trigonal V<sub>2</sub>MoSe<sub>2</sub>Te<sub>4</sub> (P3m1), fixed Nb<sub>2</sub>MoSe<sub>2</sub>Te<sub>4</sub> cell
functional: HSE06
calculated band gap: 0.36 eV

C2N2Se2 (P212121)
functional: HSE06+D3(BJ)
calculated band gap: 3.30 eV

tetragonal CuC<sub>4</sub>N<sub>6</sub> (P4<sub>2</sub>/mnm)
functional: HSE06
calculated band gap: 3.64 eV

tetragonal Pt<sub>3</sub>Ag<sub>2</sub>Cu<sub>2</sub> (I4mm)
functional: optB88-vdW
calculated band gap: 0.00 eV

hexagonal Mg<sub>3</sub>Y<sub>3</sub>PtCuAl (P-6)
functional: WC
calculated band gap: 0.00 eV

rhombohedral Mn<sub>2</sub>Cl<sub>2</sub>BrI (R3m), +1% [0001] uniaxial strain, lateral dimensions fixed
functional: PBEsol+DMFT
calculated band gap: 4.14 eV

Ca3MgMo4O16 (C2), +4.5% shear strain between [001] and [010]
functional: HSEsol
calculated band gap: 4.22 eV

tetragonal PbMoO<sub>4</sub> (I4<sub>1</sub>/amd), fixed BaMoO<sub>4</sub> cell
functional: r²SCAN+rVV10
calculated band gap: 3.67 eV

hexagonal WSe<sub>2</sub> (P-6m2), at p = 2 GPa
functional: evGW@r²SCAN
calculated band gap: 1.79 eV
observed: WSe2 (P-6m2): optical gap 1.66 eV (film, 1 layer, 300 K, micro-photoluminescence)

orthorhombic Cr<sub>2</sub>CuN (Pmmn)
functional: PBEsol
calculated band gap: 0.00 eV

BiGa3N4 (Pmm2)
functional: PBEsol
calculated band gap: 0.00 eV

rhombohedral PbGe<sub>3</sub>Te<sub>4</sub> (R-3m)
functional: PBEsol+SOC
remark: doubtful: the gap is so narrow that the bands may be crossed or inverted
calculated band gap: 0.11 eV

orthorhombic Mg<sub>2</sub>ZnS<sub>2</sub>Te (Cmc2<sub>1</sub>)
functional: HSE06
calculated band gap: 3.48 eV

Cu2CdSnTe4 (P1)
functional: HSE06
calculated band gap: 0.00 eV

trigonal Cs<sub>2</sub>NiTeO<sub>6</sub> (P-3m1), at p = 4 GPa
functional: DD-RSH-CAM
calculated band gap: 5.03 eV

trigonal Pb<sub>3</sub>Sn<sub>3</sub>S<sub>4</sub>Se<sub>2</sub> (P3m1), -3% uniaxial deformation along [11-20]
functional: HSE06
remark: doubtful: the cells may differ in a second way, such as a distortion that only some of them made, so their differences needn't come from the stated change
calculated band gap: 0.28 eV

orthorhombic Ru<sub>3</sub>CoAl<sub>4</sub> (Cmmm)
functional: HSE06
calculated band gap: 0.00 eV

tetragonal Tl<sub>2</sub>GeI<sub>4</sub> (I4/mmm), fixed Cs<sub>2</sub>GeI<sub>4</sub> cell
functional: GW (G₀W₀@HSE06)
calculated band gap: 1.63 eV

orthorhombic PbZn<sub>2</sub>SnS<sub>4</sub> (Pmmm)
functional: MVS
calculated band gap: 0.00 eV

tetragonal CrRh<sub>4</sub>CoAl<sub>2</sub> (P4/mmm)
functional: PBEsol
calculated band gap: 0.00 eV

trigonal Ta<sub>2</sub>VSiC<sub>4</sub> (P3m1)
functional: PBEsol+DMFT
calculated band gap: 0.00 eV

orthorhombic Au<sub>4</sub>CuGa (Cmmm)
functional: optB86b-vdW
calculated band gap: 0.00 eV

orthorhombic TaW<sub>3</sub> (Immm), biaxially strained by -3% in the (100) plane
functional: PBEsol
calculated band gap: 0.00 eV

trigonal Mg<sub>3</sub>SeTe<sub>2</sub> (P-3m1)
functional: r2SCAN
calculated band gap: 1.01 eV

tetragonal CaSn<sub>2</sub>Zn<sub>3</sub>O<sub>6</sub> (P4mm)
functional: HSE06+D3(BJ)
remark: doubtful
calculated band gap: 0.71 eV

Mn2N (P-31m)
functional: HSE06
calculated band gap: 0.00 eV

rhombohedral Na<sub>2</sub>BaBe<sub>2</sub>F<sub>8</sub> (R-3m)
functional: PBEsol
calculated band gap: 6.87 eV

orthorhombic C<sub>3</sub>H<sub>20</sub>N<sub>4</sub>Se<sub>10</sub> (Fmm2)
functional: TASK
calculated band gap: 1.86 eV

tetragonal PtTi<sub>4</sub>Al<sub>5</sub> (P4/m), +2.4% [001] uniaxial strain, lateral dimensions fixed
functional: vdW-DF-C09
calculated band gap: 0.00 eV

hexagonal URhSn (P-62m)
functional: HSE06
calculated band gap: 0.00 eV

In2STe2 (Imm2)
functional: TPSS
calculated band gap: 1.14 eV

rhombohedral NbS<sub>2</sub> (R-3m), -3% uniaxial deformation along [11-20]
functional: rev-vdW-DF2
calculated band gap: 0.00 eV
observed: unstrained NbS2 (P63/mmc): band gap 0 eV (a metal, no gap)